Crystal & Symmetry & Case & Functional & Result & measured \\
\hline
GaNH2 & R3m & - & rev-vdW-DF2 & a-axis lattice constant 3.208 Å; length of lattice vector c 14.14 Å; crystal density 3.388 g/cm³; mean nearest-neighbour (NN) spacing 1.302 Å & - \\
MgCdSSe & No. 160 & -0.75% biaxial strain parallel to (0001) & r²SCAN & a-axis lattice constant 4.133 Å; length of lattice vector c 20.64 Å; crystal density 4.041 g/cm³; mean nearest-neighbour (NN) spacing 2.522 Å; minimum first-shell distance around S 2.488 Å; distance from S to its farthest first-shell neighbor 2.545 Å & - \\
K2CaCdSb2 & No. 115 & - & r²SCAN & a-axis lattice constant 4.990 Å; length of lattice vector c 8.395 Å; crystal density 3.768 g/cm³; mean nearest-neighbour (NN) spacing 3.258 Å & - \\
Cu3Pt & Pm-3m & - & r²SCAN & a-axis lattice constant 3.684 Å; crystal density 12.81 g/cm³; mean nearest-neighbour (NN) spacing 2.605 Å; mean separation ⟨d⟩ between copper and its 12 closest neighbors 2.605 Å & a = 3.682 Å (ordered Cu3Au type) \\
AlAsO4 & I-4 & - & r²SCAN & a-axis lattice constant 5.093 Å; length of lattice vector c 7.570 Å; crystal density 2.806 g/cm³; mean nearest-neighbour (NN) spacing 1.693 Å; smallest separation between any aluminum atom and another atom 1.747 Å & AlAsO4 (trigonal, P3121): density 3.25 g/cm³ (298 K) \\
CrFe2GaC & P4/mmm & - & r²SCAN & a-axis lattice constant 3.795 Å; length of lattice vector c 3.975 Å; crystal density 7.118 g/cm³; mean nearest-neighbour (NN) spacing 2.073 Å; mean separation ⟨d⟩ between iron and its 2 closest neighbors 1.898 Å & - \\
BaZrP2 & R-3m & - & PBEsol & a-axis lattice constant 3.919 Å; length of lattice vector c 21.53 Å; crystal density 5.054 g/cm³; mean nearest-neighbour (NN) spacing 2.789 Å & - \\
Co2AlSi & No. 225 & - & r²SCAN & a-axis lattice constant 5.570 Å; crystal density 6.648 g/cm³; mean nearest-neighbour (NN) spacing 2.412 Å; minimum first-shell distance around Co 2.412 Å; distance from Co to its farthest first-shell neighbor 2.412 Å & - \\
atokite (Pd3Sn) & - & - & r²SCAN & a-axis lattice constant 4.007 Å; crystal density 11.30 g/cm³; mean nearest-neighbour (NN) spacing 2.834 Å; mean separation ⟨d⟩ between palladium and its 12 closest neighbors 2.834 Å & a = 3.97 Å (cubic (fcc)) \\
RuNO2F6 & No. 65 & under 1.5 GPa pressure & r2SCAN+D3(BJ) & a-axis lattice constant 6.777 Å; unit-cell edge length b 6.530 Å; length of lattice vector c 5.448 Å; crystal density 3.596 g/cm³; mean nearest-neighbour (NN) spacing 1.638 Å; minimum first-shell distance around N 1.114 Å & - \\
In4Al2NSbAs4 & Pm & +1% uniaxial strain along [100] & r²SCAN & a-axis lattice constant 7.266 Å; unit-cell edge length b 4.085 Å; length of lattice vector c 10.16 Å; crystal density 5.223 g/cm³; mean nearest-neighbour (NN) spacing 2.428 Å; minimum first-shell distance around N 2.180 Å & - \\
GeS2 & No. 137 & - & r2SCAN+D3(BJ) & a-axis lattice constant 3.472 Å; length of lattice vector c 10.99 Å; crystal density 3.427 g/cm³; mean nearest-neighbour (NN) spacing 2.233 Å & a = 3.469, c = 10.975 Å (powder, Rietveld refinement); GeS2 (orthorhombic, Fdd2): density 3.01 g/cm³ (298 K) \\
ordered Sn0.2Si0.4Ge0.4 & No. 8 & under 0.5 GPa pressure & r²SCAN & a-axis lattice constant 13.45 Å; unit-cell edge length b 4.052 Å; length of lattice vector c 9.931 Å; crystal density 4.503 g/cm³; mean nearest-neighbour (NN) spacing 2.433 Å; minimum first-shell distance around Si 2.380 Å & - \\
KNaTl2I4 & No. 10 & - & r²SCAN & a-axis lattice constant 8.461 Å; unit-cell edge length b 4.873 Å; length of lattice vector c 8.563 Å; crystal density 4.870 g/cm³; mean nearest-neighbour (NN) spacing 3.407 Å; ∠(a, c) of the conventional cell 109.1 ° & - \\
InGaB3As5 & No. 8 & - & r²SCAN & a-axis lattice constant 19.08 Å; unit-cell edge length b 3.638 Å; length of lattice vector c 5.345 Å; crystal density 5.515 g/cm³; mean nearest-neighbour (NN) spacing 2.188 Å; ∠(a, c) of the conventional cell 106.2 ° & - \\
TiSiC2 & No. 160 & under 4.5 GPa pressure & r²SCAN & a-axis lattice constant 3.159 Å; length of lattice vector c 15.91 Å; crystal density 3.621 g/cm³; mean nearest-neighbour (NN) spacing 1.916 Å; minimum first-shell distance around Si 1.884 Å; distance from Si to its farthest first-shell neighbor 1.912 Å & - \\
Sc2S2Se & No. 71 & - & r²SCAN & a-axis lattice constant 3.767 Å; unit-cell edge length b 5.120 Å; length of lattice vector c 11.86 Å; crystal density 3.382 g/cm³; mean nearest-neighbour (NN) spacing 2.594 Å; minimum first-shell distance around Sc 2.567 Å & - \\
Sc4IrAg3 & P4/mmm & - & r²SCAN & a-axis lattice constant 3.313 Å; length of lattice vector c 13.88 Å; crystal density 7.579 g/cm³; mean nearest-neighbour (NN) spacing 2.890 Å & - \\
In3GaSe3S & No. 8 & uniaxially strained by +1% along [001] & r2SCAN+D3(BJ) & a-axis lattice constant 16.69 Å; unit-cell edge length b 3.901 Å; length of lattice vector c 6.856 Å; crystal density 5.128 g/cm³; mean nearest-neighbour (NN) spacing 2.533 Å; minimum first-shell distance around Se 2.462 Å & - \\
β-MoGe2 & No. 139 & uniaxially strained by +1.6% along [001] & r²SCAN & a-axis lattice constant 3.309 Å; length of lattice vector c 8.321 Å; crystal density 8.790 g/cm³; mean nearest-neighbour (NN) spacing 2.685 Å; minimum first-shell distance around Ge 2.679 Å; distance from Ge to its farthest first-shell neighbor 2.821 Å & unstrained MoGe2 (β, I4/mmm): a = 3.313, c = 8.195 Å (X-ray diffraction); unstrained MoGe2 (β, MoSi2 type, I4/mmm): density 8.91 g/cm³ (X-ray) \\
TiSi3C4 & P-4m2 & at 16 GPa & r²SCAN & a-axis lattice constant 3.061 Å; length of lattice vector c 8.800 Å; crystal density 3.629 g/cm³; mean nearest-neighbour (NN) spacing 1.866 Å; minimum first-shell distance around Ti 1.976 Å; distance from Ti to its farthest first-shell neighbor 1.976 Å & - \\
cubic BaFeO3 & - & - & r²SCAN & a-axis lattice constant 3.939 Å; crystal density 6.552 g/cm³; mean nearest-neighbour (NN) spacing 2.133 Å & a = 3.97 Å (cubic perovskite, powder); BaFeO3 (perovskite type): density 6.303 g/cm³ (X-ray cell volume) \\
Rb2SeF4Br2 & No. 139 & - & r²SCAN & a-axis lattice constant 7.190 Å; length of lattice vector c 9.042 Å; crystal density 3.451 g/cm³; mean nearest-neighbour (NN) spacing 2.280 Å & - \\
RuZn2Pd & No. 65 & - & r²SCAN & a-axis lattice constant 4.226 Å; unit-cell edge length b 4.224 Å; length of lattice vector c 6.098 Å; crystal density 10.32 g/cm³; mean nearest-neighbour (NN) spacing 2.597 Å; mean separation ⟨d⟩ between ruthenium and its 8 closest neighbors 2.589 Å & - \\
Sc6Al2CN & No. 225 & - & r²SCAN & a-axis lattice constant 8.903 Å; crystal density 3.292 g/cm³; mean nearest-neighbour (NN) spacing 2.405 Å; minimum first-shell distance around Sc 2.218 Å; distance from Sc to its farthest first-shell neighbor 2.234 Å & - \\
ZrTaSe3Te & No. 156 & under 4 GPa pressure & r2SCAN+rVV10 & a-axis lattice constant 3.538 Å; length of lattice vector c 12.76 Å; crystal density 7.646 g/cm³; mean nearest-neighbour (NN) spacing 2.656 Å; average of the 6 shortest interatomic distances from the Ta site 2.606 Å & - \\
Ag2In2SeS3 & C2 & - & HSE06 & a-axis lattice constant 12.92 Å; unit-cell edge length b 5.943 Å; length of lattice vector c 6.007 Å; crystal density 5.028 g/cm³; mean nearest-neighbour (NN) spacing 2.516 Å; ∠(a, c) of the conventional cell 117.3 ° & - \\
SrNiTeO6 & No. 149 & - & r²SCAN & a-axis lattice constant 5.012 Å; length of lattice vector c 5.458 Å; crystal density 5.173 g/cm³; mean nearest-neighbour (NN) spacing 1.951 Å & - \\
Hf3Nb5Ru4 & No. 139 & - & r²SCAN & a-axis lattice constant 4.507 Å; length of lattice vector c 20.43 Å; crystal density 11.24 g/cm³; mean nearest-neighbour (NN) spacing 2.792 Å; minimum first-shell distance around Nb 2.754 Å; distance from Nb to its farthest first-shell neighbor 3.201 Å & - \\
ZnGeO3 ilmenite & - & - & r²SCAN & a-axis lattice constant 4.966 Å; length of lattice vector c 13.85 Å; crystal density 6.264 g/cm³; mean nearest-neighbour (NN) spacing 1.896 Å; minimum first-shell distance around O 1.871 Å; distance from O to its farthest first-shell neighbor 1.993 Å & a = 4.957, c = 13.86 Å (ilmenite type, high-pressure phase) \\
Sc2ZrO & No. 65 & - & r²SCAN & a-axis lattice constant 4.845 Å; unit-cell edge length b 9.110 Å; length of lattice vector c 3.190 Å; crystal density 4.649 g/cm³; mean nearest-neighbour (NN) spacing 2.230 Å & - \\
InAl4AsSb4 & No. 160 & uniaxially strained by +0.75% along [11-20] & r²SCAN & a-axis lattice constant 4.352 Å; length of lattice vector c 53.30 Å; crystal density 4.449 g/cm³; mean nearest-neighbour (NN) spacing 2.629 Å; minimum first-shell distance around Sb 2.655 Å; distance from Sb to its farthest first-shell neighbor 2.819 Å & - \\